First-principles data

Within the study of a defect (r2SCAN+rVV10, against HSE06's band edges, with one trapped carrier's self-interaction removed), K_Cd in Cd₄Te₅Zn (space group R3m) is found to have a ΔHf of the defect at EF = E_VBM + Eg/2 in its most favorable growth limit of 1.38 eV.

Ba7ZrTa16O48 (space group P1) was studied in DFT (PBEsol), where its formation energy from the elements equals -3.01 eV atom⁻¹.

Sc3CoSb2 (space group Pnma) was studied in r2SCAN meta-GGA, where its density ρ equals 5.69 g/cm3, its E_hull (compound itself excluded from the hull) equals 55 meV per atom, its atomization energy per atom equals 4.46 eV atom⁻¹ and its electronic density of states at the Fermi level N(EF) equals 0.45 per eV per atom.

A (101) slab of O₂₂Pb₁₈SnTi (space group I4) was studied in r2SCAN+rVV10 (remark: may be polar), where its surface formation energy equals 0.68 J/m2.

Al₆Cu₆Er (space group Immm) was studied in r2SCAN, at 300 K with vibrations, where its mean atomic volume at T = 300 K (r²SCAN, lattice vibrations included) equals 14.35 Å^3/atom.

Within r2SCAN+rVV10, a (102) slab of CsHgSbSe₃ (space group Cmc2₁) is found to have a surface formation energy of 0.33 J/m2.

Within r2SCAN meta-GGA, a (201̄) slab of Cd₇Hg₈O₁₆Y (space group C2/m) is found to have a surface formation energy of 0.47 J/m2.

Within r2SCAN+rVV10, against HSE06's band edges, As_Se in AgInSe₄Si (space group I4̄) is found to have a depth of the deepest CTL from the closest band edge of 1.10 eV, a donor level below the CBM of 2.16 eV and a dopant acceptor ionisation energy from the valence-band edge of 1.10 eV.

Ba₂O₇Si₂Zn (space group C2/c) was studied in an optimally tuned hybrid with spin-orbit coupling, where its calculated energy gap equals 7.50 eV.

Ruddlesden–Popper O₇Sr₃Ti₂ was studied in r2SCAN meta-GGA, where its magnetic moment equals 0.00 μB/atom.

A (111) slab of Ag₈CrS₈Sn₃Te₄ (space group Fmm2) was studied in r2SCAN+rVV10 (remark: perhaps lowered by a distortion), where its surface formation energy equals 0.49 J/m2.

Ga₂O₅Sr₂ (space group Pbca) (pH: 7) was studied in a Pourbaix diagram (r2SCAN, with tabulated energies of ions and oxides), where its energy above the Pourbaix hull at pH = 7 and E = 1.23 V equals 0.33 eV atom⁻¹, its fraction of atoms, not counting oxygen and hydrogen, that pass into solution or the gas phase at pH 7 and a potential of 1.23 V equals 50 % and its volume ratio of oxygen-containing solid products to the parent phase at pH 7 and 1.23 V equals 0.4.

Within r2SCAN meta-GGA, a (112) slab of Al₂Co₅Mn (space group P4/mmm) is found to have a surface formation energy of 2.38 J/m2.

Alᵢ in CaSiF₆ (calcium hexafluorosilicate) (space group Fm3̄m) was studied in r2SCAN meta-GGA (remark: with the framework broken), where its interstitial aluminum binding energy equals -2.00 eV.

Within the study of a defect (r2SCAN, against HSE06's band edges), Co_Sn in As₄BeSn₂Zn (space group I4̄) is found to have a ΔHf of the defect at EF = E_VBM + Eg/2 in its most favorable growth limit of 1.40 eV and a defect formation energy at mid-gap on the lowest-energy site under the most favorable growth conditions of 1.40 eV.

GaO₆₄Sc₁₅Ta₁₆ (space group C2) was studied in r2SCAN meta-GGA, where its magnetic moment equals 0.00 μB/atom.